Mg$_{16}$EuAl$_{12}$ (space group I$\bar{4}$3m, #217) was studied in PBE+U, where its volume equals 20.4 Å³/atom.

Within DFT-LDA, Co3PdB2 (space group Fmm2) is found to have a net moment of 0.37 μB/atom.

MoP2 (space group Cmc21) (+1.5% shear strain between [100] and [010]) was studied in rSCAN, where its density of states within about 0.2 eV of the Fermi level equals 0.160 states/eV per atom, its energy relative to the unstrained cell equals 1.318 meV/atom and its shear stress equals 1.915 GPa.

Within DFT-LDA, silver (space group Im$\bar{3}$m, #229) is found to have a density of states within about 0.2 eV of the Fermi level of 0.267 states/eV per atom, a mean Fermi velocity of 14.14 10⁵ m/s, an elastic constant C11 of 141.4 GPa, an elastic constant C12 of 147.3 GPa and an elastic constant C44 of 86.52 GPa.

HgZnS2 (space group P3m1) was studied in PET-OMat-S (machine-learned potential) (remark: without LO-TO splitting), where its top optical phonon equals 317 cm-1.

Within GGA-PBEsol, K$_{2}$AgAlCl$_{6}$ (space group Fm$\bar{3}$m, #225) (-0.8% biaxial strain parallel to (001)) is found to have a mean electron mass of 0.31 m_e.

Within GGA-PBEsol, Cs$_{4}$RhCuC$_{4}$ (space group P$\bar{3}$m1, #164) (+3% biaxial strain parallel to (11$\bar{2}$0)) is found to have a mean in-plane stress, positive in tension of 3.445 GPa.

TiPt6Si6 (space group P6/mmm) (at 10 GPa) was studied in GGA-PBEsol (remark: doubtful), where its largest spin moment on one atom equals 0.001 μB.

NaLiSO (space group P3m1, #156) (at p = 5 GPa) was studied in GGA-PBE, where its change in volume equals -12.78 %.

Within Stillinger-Weber (force field), a 2D slab of ordered W$_{0.5}$Mo$_{0.5}$S$_{2}$ (+1.5% in-plane biaxial strain) is found to have an energy relative to the unstrained cell of 5.536 meV/atom and a mean in-plane stress, positive in tension of 2.019 N/m.

Within r²SCAN, Ge3SiO8 (space group P2) (-1% biaxial strain in the (001) plane) is found to have a volume of 8.7 Å³/atom.

C15 HfW$_{2}$ (+3% uniaxial strain parallel to [111]) was studied in vdW-DF-cx, where its density of states within about 0.2 eV of the Fermi level equals 0.434 states/eV per atom.

Mo2GaC MAX phase (space group P63/mmc) (-0.8% uniaxial strain along [1-100]) was studied in GGA-PBEsol, where its lattice constant a equals 3.017 Å, its lattice constant c equals 13.13 Å, its density equals 8.744 g/cm³, its mean distance to the nearest neighbour equals 2.257 Å, its shortest distance from Ga to its first shell of neighbours equals 2.738 Å and its longest distance from Ga to its first shell of neighbours equals 3.035 Å. In experiments on unstrained Mo2GaC (P63/mmc), a = 3.01, c = 13.18 Å (powder) and the density is 8.79 g/cm³ (theoretical density from lattice parameters).

Within GGA-PBE, half-Heusler ZrCoAs is found to have an energy of formation of -0.88 eV/atom.

Within GGA-PBE, sinoite (disilicon dinitride oxide) (+1.5% biaxial strain parallel to (010)) is found to have a hole mass (harmonic mean over directions) of 2.084 m_e and a mean in-plane stress, positive in tension of 5.042 GPa.

Sc$_{2}$GaAlO$_{6}$ (space group R3, #146) was studied in GGA-PBE, where its computed band gap equals 4.44 eV.

SnSi3O8 (space group P2/m) was studied in PBE+D3(BJ), where its computed band gap equals 2.87 eV.

Si$_{4}$C$_{3}$Ge (space group Amm2, #38) was studied in AM05, where its density of states within about 0.2 eV of the Fermi level equals 0.100 states/eV per atom.

Within DFT-LDA, In$_{3}$NSb$_{2}$ (space group Immm, #71) (at p = 4.5 GPa) is found to have a density of states within about 0.2 eV of the Fermi level of 0.305 states/eV per atom.

SbGaP$_{2}$ (space group P3m1, #156) was studied in PBE+D3(BJ), where its density of states within about 0.2 eV of the Fermi level equals 0.368 states/eV per atom.

Within PW91, ordered PbS$_{0.25}$Se$_{0.25}$Te$_{0.5}$ (space group P2/m) (under +5.4% shear between [100] and [010]) is found to have a computed smallest direct gap of 0.354 eV.

BaCa$_{2}$PbS (space group P4/mmm, #123) was studied in GGA-PBE, where its density equals 4.297 g/cm³, its mean distance to the nearest neighbour equals 2.996 Å, its lattice constant a equals 5.432 Å, its lattice constant c equals 5.982 Å and its mean distance from the S site to its 6 nearest neighbours equals 2.808 Å.

AgCuSn (space group P3m1, #156) was studied in DFT-LDA (remark: doubtful), where its mean Fermi velocity equals 9.845 10⁵ m/s.

Within HSEsol, ordered Mg$_{0.5}$Hg$_{0.5}$S (space group P4/mmm, #123) is found to have a computed band gap of 0.00 eV.